| Compound | Space group | Case | experiment | Theory | Remark | Result |
|---|---|---|---|---|---|---|
| zinc-blende magnesium oxide | - | (110) surface plane, 6.5-Å-thick slab | MgO (Fm-3m): electron affinity = 0.85 eV | GGA-PBEsol | - | electron affinity (EA) 2.78 eV |
| cubic GaSb (gallium antimonide) | Pa-3 | (001) surface plane, 7.5-Å-thick slab | - | DFT-LDA | doubtful: it includes the strain energy of another functional's geometry | surface energy 0.50 J m-2 |
| cubic ordered InSb0.75As0.25 | P-43m | - | - | optB88-vdW | doubtful: the k-mesh, or the interpolation on it, may be too coarse | elastic Debye temperature θD 163.1 K |
| ZrSiC2 | P63mc | (11-20) surface, 6.6 Å film | - | GGA-PBEsol | - | ionization potential (IP) 3.55 eV |
| trigonal LaYO3 (lanthanum yttrium oxide) | P3m1 | (11-20) surface plane, 7.6-Å-thick slab | - | GGA-PBE | - | ionization potential (IP) 4.12 eV |
| tetragonal SiGe2N4 | I-42d | - | - | GGA-PBE | - | volumetric mass density 4.957 g cm⁻³; average nearest-neighbor distance ⟨dNN⟩ 1.785 Å; lattice parameter a 6.792 Å; c 6.663 Å; average bond length from Si to its 4 closest atoms 1.753 Å; average bond length from Ge to its 4 closest atoms 1.866 Å |
| monoclinic Al3In5P2Sb6 | Pm | neutral antisite indium on the antimony sublattice (site 4 of 6), pure-element reservoirs, 32-atom supercell | - | GGA-PBEsol | doubtful | energy of formation 1.42 eV |
| trigonal ZrRbCsF6 | P3m1 | - | - | GW (G₀W₀@PBE) | - | calculated Eg 10.90 eV |
| rhombohedral InScY2N4 | R3m | (11-20) surface plane, 6.7-Å-thick slab | - | DFT-LDA | - | ionization potential (IP) 3.61 eV |
| monoclinic NiCoGeSi | P2_1 | (001) surface plane, 13.6-Å-thick slab | - | GGA-PBE | doubtful: it includes the strain energy of another functional's geometry | surface energy 0.95 J m-2 |
| Cu3PTe4 | I-42m | Zn substituting for Cu (site 1 of 2), 1 in 12 | - | GGA-PBEsol | - | substitution energy E_sub -0.21 eV |
| tetragonal LiFeAs (lithium iron arsenide) | P4/nmm | neutral vacancy on the iron sublattice, pure-element reservoirs, 24-atom supercell | - | PET-OMat-S (machine-learned potential) | - | energy of formation 0.72 eV |
| OsRu3B8 | Amm2 | neutral N interstitial, 36-atom cell, from the pure elements | - | PET-OMat-S (machine-learned potential) | - | energy of formation 3.07 eV |
| rhombohedral ordered Sc0.5In0.5N | R-3m | (10-10) surface plane, 3.8-Å-thick slab | - | GGA-PBEsol | - | ionization potential (IP) 4.43 eV |
| ferroelectric orthorhombic hafnia | - | (100) surface plane, 10.5-Å-thick slab | - | GGA-PBEsol | - | average nearest-neighbor distance ⟨dNN⟩ 1.999 Å; distance between the top and bottom atomic planes of the slab 10.14 Å; smallest interatomic separation 1.957 Å |
| alpha-zirconium monosilicide | - | (001) surface plane, 5.3-Å-thick slab | - | r²SCAN+rVV10 | - | D(E) averaged from about 0.2 eV below to about 0.2 eV above EF 0.928 states/eV per atom |
| cubic ordered In0.25Ga0.75N | P-43m | - | In0.25Ga0.75N (alloy, P63mc): band gap = 2.55 eV (film, 105 nm, 295 K, optical transmission) | PBE0 | - | calculated Eg 2.69 eV |
| Ga | Cmce | - | - | GGA-PBE | - | D(E) averaged from about 0.2 eV below to about 0.2 eV above EF 0.217 states/eV per atom |
| trigonal In3PAs2 | P3m1 | (11-20) surface plane, 6.5-Å-thick slab | - | AM05 | - | electron affinity (EA) 4.31 eV |
| rhombohedral Ni2LaSi | R-3m | (11-20) surface plane, 6.0-Å-thick slab | - | DFT-LDA | - | surface energy 1.78 J m-2 |
| monoclinic MoNbAs2 | P2_1/m | (010) surface plane, 3.5-Å-thick slab | - | GGA-PBE | - | work function φ 4.71 eV |
| ScS (scandium monosulfide) | - | thin (001)-oriented layer, around 8 angstroms thick, outermost scandium swapped out for indium | - | GGA-PBEsol | - | work function φ 4.49 eV |
| monoclinic LiNa5Cl4Br2 | C2 | - | - | GGA-PBEsol | - | Voigt–Reuss–Hill shear modulus 14.51 GPa; Young's modulus (Voigt–Reuss–Hill average) 36.48 GPa; Γ-point frequency of the computational cell's topmost phonon branch 243.7 1/cm; mixing energy relative to Li3Cl2Br and Na3Cl2Br in the Immm structure 10.30 meV per atom; Poisson's ratio (Voigt–Reuss–Hill average) 0.257; longitudinal acoustic velocity (polycrystalline average) 4.122 km/s |
| AgAl6 | R-3 | (11-20) surface, 7.5 Å film | - | revPBE | doubtful: it includes the strain energy of another functional's geometry | surface energy 0.78 J m-2 |
| orthorhombic NiCoSi2 | Pmc2_1 | (010) surface plane, 17.5-Å-thick slab | - | GGA-PBE | - | surface energy 2.90 J m-2 |
| tetragonal Ga2LiNaTe4 | I-4 | (100) surface plane, 6.8-Å-thick slab | - | GGA-PBEsol | - | surface energy 0.33 J m-2 |
| rhombohedral Pt2La3 | R-3 | - | - | SevenNet-l3i5 (machine-learned potential) | - | V/N 28.1 Å^3/atom |
| monoclinic Ag3Na2Cl5 | C2/m | (010) surface plane, 3.9-Å-thick slab | - | GGA-PBEsol | - | surface energy 0.21 J m-2 |
| rhombohedral In2Sc5N7 | R-3m | titanium on the scandium site (site 1 of 3), x_Ti = 6.67% | - | GGA-PBE | - | lattice parameter a 3.228 Å; c 54.93 Å; average distance from the impurity site to the 6 nearest atoms 2.176 Å; volumetric strain based on volume per atom -0.859 % |
| monoclinic Al2GaScN4 | Pm | cadmium on the gallium site, 1 in every 4 substituted | - | DFT-LDA | - | calculated largest spacing between adjacent energy levels near the Fermi level 2.820 eV; calculated energy of the lowest unoccupied state relative to the highest occupied state 0.000 eV |
| LiAlO2 | P41212 | (001) surface, 7.8 Å film | - | GGA-PBE | - | electron affinity (EA) 2.60 eV |
| tetragonal Na3AsSe4 | P-42_1c | - | - | GGA-PBE | doubtful | lowest optical-branch frequency at the BZ center (negative for an imaginary mode) 18.80 1/cm |